Simulation summary

Q: What does r²SCAN give for delafossite CuGaO2?
A: The theoretical band-gap energy is 1.29 eV.
Experiment gives it a band gap of 2.55 eV (powder, optical absorption).

Q: What does DFT-LDA give for orthorhombic ordered ScSe0.8S0.2 [Immm, no. 71]?
A: The electronic density of states near the Fermi level (within about 0.4 eV) is 0.641 states/eV per atom.

Task: estimate the r2SCAN+SOC result for a (1 0 0) slab of tetragonal ZrCuGeAs [P4/nmm, no. 129] (5.5 Å thick film).
Answer: WF 4.62 eV

Task: estimate the r²SCAN result for ZrV6Fe2 [C2/m].
Answer: electronic density of states near the Fermi level (within about 0.4 eV) 0.904 states/eV per atom

Task: estimate the MS0 result for a (0 0 1) slab of monoclinic CaGeO3 [C2/c, no. 15] (8.0 Å thick film).
Answer: theoretical lowest direct band-gap energy E_dir 2.541 eV

Task: estimate the SevenNet-0+D3(BJ) (machine-learned potential) result for monoclinic Sr2P2O7 [C2/m, no. 12].
Answer: average volume per atom 14.8 Å³/atom
Measurements on Sr2P2O7 (Pna21) find a volume of 14.42 Å³/atom (diffraction).

Task: estimate the r2SCAN+D3(BJ) result for selenium-site phosphorus (site 6 of 9) in triclinic Ti2Sn3SSe9 [P1, no. 1] (1 in every 18 substituted) (remark: doubtful: it includes the strain energy of another functional's geometry).
Answer: substitutional energy 1.76 eV

Task: estimate the r2SCAN+SOC result for a (0001) slab of rhombohedral ZrTi2Ni9 [R-3m, no. 166] (18.7 Å thick film).
Answer: WF 4.96 eV